K2Ce(NO3)6 (P21/c): theory against experiment

Volume
- calculated, DFT-r2SCAN: 13.05 Å³/atom
- experiment: 12.98 Å³/atom (293 K, diffraction)